Calculated properties

Crystal  Symmetry  Functional  Cell volume per atom [A^3/atom]  experiment
rhombohedral NaCu4Sb2  R-3m, No. 166  DFT (r2SCAN)  18.9  -
hexagonal Mn3IrN  P63/mmc, No. 194  DFT (r2SCAN)  12.1  Mn3IrN (Pm-3m): volume = 11.98 Å³/atom (diffraction)
monoclinic PdI2Br  C2, No. 5  r2SCAN+rVV10  30.6  -
orthorhombic MnFeRhCl6  Pnn2, No. 34  r2SCAN+rVV10  20.7  -